Calculated properties

crystal  symmetry  case  method  remark  result  measured
AcLi3As2  P-3m1, #164  -  SevenNet-l3i5 (machine-learned potential)  without LO-TO splitting  ω_max(Γ) 316 cm^-1  -
WC-type NbN  P-6m2  -  PET-MAD-S 1.6 (machine-learned potential)  -  atomic volume 11.0 Å^3/atom  volume 10.44 Å³/atom (diffraction)
Al3CoTi4  Cm, #8  -  DFT (PBEsol)  -  atomic volume 15.1 Å^3/atom  -
Al5CuIrTi  P3m1, #156  biaxial ε_∥ = +2%, (0001) plane  DFT-LDA  -  average DOS within approximately ±0.2 eV of the Fermi level 0.525 states/eV per atom  -
1T-VTe2  P-3m1, #164  AFM, alternating (10-10) planes  rev-vdW-DF2  -  atomic volume 24.7 Å^3/atom  VTe2 (C2/m): volume 24.47 Å³/atom (diffraction)
Mg2RuH6  Fm-3m  -  r2SCAN meta-GGA  doubtful  directionally averaged hole effective mass (harmonic mean) 7.042 m0  -
ZrIn4Te4  P-1, #2  ε_[001] = +1%, uniaxial  N12  -  strain energy per atom 0.301 meV per atom; uniaxial stress (tension positive) 0.394 GPa  -
WYN3  C2/m, #12  -  HSE06 hybrid DFT  -  calculated direct gap E_g,dir 1.474 eV  -
AlGa2ScN4  Pm, #6  [100]–[010] shear strain: +4.5%  r2SCAN0  -  calculated direct gap E_g,dir 4.917 eV  -
CdSiAs2  Fdd2, #43  -  sX-LDA  -  calculated electronic band gap 1.15 eV  CdSiAs2 (chalcopyrite, I-42d): band gap 1.55 eV (at Γ)
C5FeO5  C2/c, #15  biaxial ε_∥ = +2%, (001) plane  HSE06+D3  -  calculated direct gap E_g,dir 4.944 eV; strain energy per atom 0.278 meV per atom; ⟨σ_∥⟩ (tension positive) 0.235 GPa  -
Al2GaScN4  C2/m, #12  -  HSE06 hybrid DFT  -  atomic volume 9.3 Å^3/atom  -
AgY5Se8  I-4, #82  -  HSE06 hybrid DFT  -  electron effective mass m* 0.90 m0  -
Ga4CuMnSc2  Amm2, #38  -  DFT (PBEsol)  -  a-axis length 6.368 Å; unit-cell parameter b 4.077 Å; lattice constant c 9.722 Å; density ρ 6.411 g/cm^3; mean nearest-neighbour distance 2.549 Å  -
NiCoFe5  R3m, #160  -  MEAM (force field)  -  polycrystalline shear modulus in the Voigt-Reuss-Hill approximation 55.05 GPa; Young's modulus (Voigt–Reuss–Hill average) 150.1 GPa; elastic modulus C11 282.9 GPa; elastic modulus C12 141.7 GPa; elastic modulus C13 124.1 GPa; elastic modulus C33 302.2 GPa  -
HgMgSe2  Pm, #6  -  HSE06 hybrid DFT  -  ΔE vs. Cm order 0.489 meV per atom  -
SnCd4Se5  R-3m, #166  fixed Cd4SnS5 cell  r2SCAN meta-GGA  -  average DOS within approximately ±0.2 eV of the Fermi level 0.112 states/eV per atom  -
AuPt2Sr6  P-31m, #162  -  PET-MAD-S 1.6 (machine-learned potential)  without LO-TO splitting  ω_max(Γ) 141 cm^-1  -
C3H9IPb  P2_1/m, #11  -  PET-OMAD-S+D3(BJ) (machine-learned potential)  -  bulk modulus 8 GPa  -
PdZr3Hf3Sb2  P-62m, #189  -  r2SCAN meta-GGA  -  density ρ 9.922 g/cm^3; mean nearest-neighbour distance 2.851 Å; a-axis length 7.791 Å; lattice constant c 3.690 Å; mean bond length between the Pd site and its 6 nearest neighbours 2.674 Å  -
CdMnSc2C  P4/mmm, #123  -  SOGGA  not the ground state; doubtful: it includes the strain energy of another functional's geometry  ΔH_f -0.37 eV atom⁻¹  -
Al3ScBa2O8  P3, #143  -  HSE06 hybrid DFT  -  density ρ 3.970 g/cm^3; mean nearest-neighbour distance 1.920 Å; a-axis length 5.319 Å; lattice constant c 9.022 Å; mean bond length between the Sc site and its 4 nearest neighbours 1.948 Å  -
SnAg2PbS4  I222, #23  relaxed from I222 variant 1  evGW0@r2SCAN  -  calculated direct gap E_g,dir 0.932 eV  -
cubic perovskite ZnKF3  -  -  r2SCAN meta-GGA  -  calculated electronic band gap 4.86 eV  -
C4H16B5NO11  P1, #1  (001) in-plane biaxial strain of +1.5%, no out-of-plane cell relaxation  r2SCAN+D3(BJ)  doubtful: the cell isn't fully relaxed  strain energy per atom 0.513 meV per atom; ⟨σ_∥⟩ (tension positive) 0.653 GPa  -
PdCoIr2Si2  P3m1, #156  (0001) in-plane biaxial strain of -3%, no out-of-plane cell relaxation  HSE06 hybrid DFT  -  calculated electronic band gap 0.00 eV  -
ZrAg2Cs2Se4  P1, #1  -  DFT (PBEsol)  -  ΔH_f -0.88 eV atom⁻¹  -
In4Ga4P5As3  Pmm2, #25  -  HSE06 hybrid DFT  -  calculated electronic band gap 1.29 eV  -
ZnGeSi2N4  I-4, #82  -  r2SCAN+rVV10  -  average DOS within approximately ±0.2 eV of the Fermi level 0.083 states/eV per atom  -
La2MgPbO5  Immm, #71  -  MACE-MPA-0 (machine-learned potential)  -  atomic volume 15.4 Å^3/atom  -
delafossite GaAgO2  R-3m, #166  ε_[0001] = +0.8%, uniaxial  DFT (PBEsol)  -  electron effective mass m* 0.32 m0  -
Ag2SiTe3  Imm2, #44  ε_[100] = -0.75%, uniaxial  r2SCAN meta-GGA  -  atomic volume 30.4 Å^3/atom  -